DFT-HSE06 run on gallium(III) telluride [I41md, No. 109] finished: lattice constant a = 7.756 Å, lattice constant c = 12.00 Å
DFT-r2SCAN run on TaWMo2P4 [P3m1], C substituting for P (next to 3 Mo and 3 Ta), 1 in 16 finished: lattice constant a = 3.239 Å, lattice constant c = 12.78 Å, mean distance from the doped site to its 6 nearest neighbours = 2.359 Å, change in volume per atom = -1.667 %
DFT-PBEsol run on MnCu4ZnAl2 [P4/mmm], Hg substituting for Al (next to 8 Cu and 4 Mn), 1 in 8 finished: lattice constant a = 3.989 Å, lattice constant c = 6.394 Å, mean distance from the doped site to its 12 nearest neighbours = 2.718 Å, change in volume per atom = 1.780 %
DFT-r2SCAN run on magnesium rhodium silicide (MgRhSi2) [Cmcm, No. 63] finished: lattice constant a = 3.733 Å, lattice constant b = 8.941 Å, lattice constant c = 7.236 Å, density = 5.044 g/cm³, mean distance to the nearest neighbour = 2.485 Å, shortest distance between two atoms = 2.468 Å
DFT-r2SCAN run on Ba-Ir-Sn compound BaIr2Sn2 [Cmme, No. 67] finished: lattice constant a = 6.491 Å, lattice constant b = 6.502 Å, lattice constant c = 11.03 Å
DFT-PBEsol run on Mn3Pt12Ga [P4/mmm] finished: lattice constant a = 3.878 Å, lattice constant c = 15.49 Å
DFT-r2SCAN run on alpha-Pt3Nb finished: lattice constant a = 4.590 Å, lattice constant b = 5.571 Å, lattice constant c = 4.894 Å, density = 18.00 g/cm³, mean distance to the nearest neighbour = 2.779 Å, mean distance from Nb to its 12 nearest neighbours = 2.805 Å; vs experimental value: a = 4.564, b = 5.534 Å (cell quoted from ICSD 645212, on the paper's own axes)
DFT-r2SCAN run on In2GaPAs2 [Pm], Sn substituting for As (site 4 of 4), 1 in 8 finished: lattice constant a = 7.222 Å, lattice constant b = 4.168 Å, lattice constant c = 10.42 Å, mean distance from the doped site to its 4 nearest neighbours = 2.736 Å, change in volume per atom = 1.927 %
DFT-r2SCAN run on Ca-In-Sn compound Ca2In8Sn [Cmmm, No. 65], substitutional scandium on the calcium site (Sc_{Ca}), on 1 of 6 sublattice sites finished: lattice constant a = 6.519 Å, lattice constant b = 6.524 Å, lattice constant c = 13.77 Å, mean distance from the doped site to its 12 nearest neighbours = 3.235 Å, change in volume per atom = -1.821 %
DFT-r2SCAN run on MgZn2-type BaNa2, substitutional tungsten on the sodium site (W_{Na}) (site 1 of 2), on 1 of 24 sublattice sites finished: lattice constant a = 7.187 Å, mean distance from the doped site to its 6 nearest neighbours = 3.494 Å, change in volume per atom = -5.204 %
DFT-r2SCAN run on Rh-Ga compound Rh3Ga5 [P-1, No. 2] finished: lattice constant a = 4.970 Å, lattice constant b = 6.645 Å, lattice constant c = 7.896 Å
DFT-r2SCAN run on niobium tungsten chromium nitride (NbW2CrN2) [P4mm, No. 99] finished: lattice constant a = 3.026 Å, lattice constant c = 7.566 Å, density = 12.96 g/cm³, mean distance to the nearest neighbour = 2.110 Å, mean distance from Nb to its 5 nearest neighbours = 2.189 Å
DFT-r2SCAN run on Mg-Zn-In compound Mg6ZnIn2 [P-62m, No. 189] finished: lattice constant a = 8.099 Å, lattice constant c = 3.397 Å, density = 3.794 g/cm³, mean distance to the nearest neighbour = 2.881 Å, shortest distance between two atoms = 2.757 Å
DFT-r2SCAN run on indium gallium arsenide (InGa6As7) [Imm2, No. 44], substitutional germanium on the gallium site (Ge_{Ga}) (site 2 of 3), on 1 of 12 sublattice sites finished: lattice constant a = 4.076 Å, lattice constant b = 28.47 Å, lattice constant c = 5.742 Å, mean distance from the doped site to its 4 nearest neighbours = 2.508 Å, change in volume per atom = 1.278 %
DFT-r2SCAN run on Co-Pt-Ni compound Co4PtNi2 [Cm, No. 8] finished: lattice constant a = 4.432 Å, lattice constant b = 2.556 Å, lattice constant c = 14.43 Å, density = 11.20 g/cm³, mean distance to the nearest neighbour = 2.472 Å, mean distance from Pt to its 12 nearest neighbours = 2.617 Å
DFT-PBEsol run on Sc-Ir-Ni compound Sc2IrNi3 [R-3m, No. 166], substitutional manganese on the scandium site (Mn_{Sc}), on 1 of 8 sublattice sites finished: lattice constant a = 4.795 Å, lattice constant c = 12.45 Å, mean distance from the doped site to its 16 nearest neighbours = 2.866 Å, change in volume per atom = -1.258 %
DFT-PBEsol run on Mn-Fe-Pt-Ni compound MnFe4PtNi4 [P4mm, No. 99] finished: lattice constant a = 2.536 Å, lattice constant c = 17.63 Å, density = 10.37 g/cm³, mean distance to the nearest neighbour = 2.487 Å, shortest distance between two atoms = 2.477 Å
DFT-r2SCAN run on tantalum arsenide [I41md, No. 109], substitutional tungsten on the arsenic site (W_{As}), on 1 of 18 sublattice sites finished: lattice constant a = 3.480 Å, lattice constant c = 11.52 Å, mean distance from the doped site to its 6 nearest neighbours = 2.648 Å, change in volume per atom = 0.411 %
DFT-r2SCAN run on kesterite CZTS, substitutional sodium on the zinc site (Na_{Zn}), on 1 of 4 sublattice sites finished: lattice constant a = 5.418 Å, lattice constant c = 11.01 Å, mean distance from the doped site to its 4 nearest neighbours = 2.575 Å, change in volume per atom = 1.883 %
DFT-HSE06 run on Al3As2Sb [P63mc, No. 186] finished: lattice constant a = 4.121 Å, lattice constant c = 20.38 Å, density = 3.906 g/cm³, mean distance to the nearest neighbour = 2.498 Å, shortest distance between two atoms = 2.470 Å
DFT-HSE06 run on wolframite-type nickel tungstate, substitutional ruthenium on the nickel site (Ru_{Ni}), on 1 of 4 sublattice sites (remark: not the ground state) finished: lattice constant a = 4.609 Å, lattice constant b = 5.701 Å, lattice constant c = 4.916 Å, mean distance from the doped site to its 6 nearest neighbours = 2.075 Å, change in volume per atom = 0.623 %
DFT-r2SCAN run on ZrTi3Mn2 [P4/mmm] finished: lattice constant a = 3.008 Å, lattice constant c = 10.25 Å
DFT-r2SCAN run on silica [P6322, No. 182], substitutional selenium on the silicon site (Se_{Si}), on 1 of 12 sublattice sites finished: lattice constant a = 4.982 Å, lattice constant c = 8.807 Å, mean distance from the doped site to its 4 nearest neighbours = 1.899 Å, change in volume per atom = 0.146 %
DFT-r2SCAN run on SrAg4In8 [C2/m] finished: lattice constant a = 11.68 Å, lattice constant b = 10.05 Å, lattice constant c = 5.940 Å